DFT results

| crystal | space group | case | method | remark | V/N [Å^3/atom] | experimental value |
|---|---|---|---|---|---|---|
| Hf2SSe3 | P3m1 | - | r2SCAN+rVV10 | - | 24 | - |
| tantalum niobium telluride Ta2NbTe6 | No. 8 | biaxial ε∥ = +1.5%, (100) plane | PBE+D3(BJ) | - | 25 | - |
| La2RuAlO6 | P4/mmm | - | CHGNet 0.3.0 (machine-learned potential) | - | 12 | - |
| hexagonal diamond Si | - | uniaxial strain ∥ [1-100]: +1.2% | DFT-PBE | - | 21 | unstrained Si (Fd-3m): volume 20.02 Å³/atom (diffraction) |
| rhodium lead germanide Rh6PbGe | No. 187 | biaxial ε∥ = -1.2%, (0001) plane | DFT-PBE | - | 15 | - |
| ordered ScTaAl1.5Ga0.5Si2 | No. 5 | biaxial ε∥ = -1%, (001) plane | DFT-PBE | - | 16 | - |
| Ge7C | C2/m | +1.5% biaxial strain in the (001) plane | GFN1-xTB (tight binding) | - | 22 | - |
| BN | P-6m2 | +4.5% biaxial strain in the (0001) plane | r2SCAN+rVV10 | - | 10 | unstrained BN (F-43m): volume 5.91 Å³/atom (diffraction) |
| intermetallic TiMoCo | No. 46 | - | PET-OMat-S (machine-learned potential) | - | 14 | - |
| ordered In0.25Al0.75P | No. 160 | - | PET-MAD-S 1.6+D3(BJ) (machine-learned potential) | - | 21 | - |
| ordered Sn0.5Si0.5O2 | No. 164 | - | LAK | - | 22 | - |
| TiWS3Se | P3m1 | -0.75% biaxial strain in the (0001) plane | GFN1-xTB (tight binding) | - | 17 | - |
| ordered In0.875Ga0.125As | No. 6 | biaxial ε∥ = -2.25%, (001) plane | DFT (LDA) | - | 26 | - |
| calcium scandium tantalum oxide Ca2ScTaO6 | No. 25 | - | MACE-MPA-0 (machine-learned potential) | - | 14 | - |
| intermetallic NiAl | No. 166 | initial structure: CuPt type | DFT-r2SCAN | - | 12 | NiAl (Pm-3m): volume 11.96 Å³/atom (diffraction) |
| B2NP | No. 156 | - | RPBE | - | 9 | - |
| gallium phosphide GaP | No. 194 | - | DFT-PBEsol | - | 17 | GaP (F-43m): volume 20.24 Å³/atom (diffraction) |
| Hf2ZrNbO8 | Amm2 | +1% biaxial strain in the (010) plane | DFT-PBEsol | - | 11 | - |
| ordered AlTe0.25Se0.5S0.25 | No. 156 | biaxial ε∥ = -0.75%, (0001) plane | CHGNet 0.3.0+D3(BJ) (machine-learned potential) | - | 23 | - |
| calcium hydride CaH2 | No. 137 | at p = 16 GPa | PBE+D3(BJ) | - | 10 | CaH2 (Pnma) at ambient pressure: volume 12.23 Å³/atom (293 K, diffraction) |
| willemite-II Si3N4 | I-43d | - | DFT-PBE | - | 10 | Si3N4 (P63/m): volume 10.39 Å³/atom (150 K, diffraction) |
| intermetallic TaW | No. 65 | uniaxial strain ∥ [010]: -4.5% | MACE-MPA-0 (machine-learned potential) | - | 17 | - |
| rhombohedral BaTiO3 | R3m | +4.5% biaxial strain in the (0001) plane | rigid-ion Morse (force field) | doubtful | 14 | unstrained BaTiO3 (R3m): volume 12.84 Å³/atom (diffraction) |
| RuAl2 | I4/mmm | - | MACE-MPA-0 (machine-learned potential) | - | 14 | - |
| ordered Ge0.625Si0.375 | No. 156 | - | DFT-PBEsol | - | 22 | - |
| ordered AgLiTa1.5Nb0.5O6 | No. 146 | biaxial ε∥ = -0.8%, (0001) plane | DFT-PBEsol | - | 11 | - |
| intermetallic ZrCuGa2 | No. 129 | - | DFT-PBEsol | - | 16 | - |
| aluminum nitride AlN | No. 194 | initial structure: NiAs type | MEAM (force field) | - | 9 | AlN (P63mc): volume 10.43 Å³/atom (diffraction) |
| PbGeSi10 | Cm | - | DFT-PBEsol | - | 21 | - |
| intermetallic LaCo2Ga | No. 62 | - | DFT-PBE | - | 18 | - |
| AlVAs2I2 | Cm | -1.5% uniaxial strain along [010] | PBE+D3(BJ) | - | 26 | - |
| tin chromium oxide SnCr3O7 | No. 11 | - | PBE+U | - | 11 | - |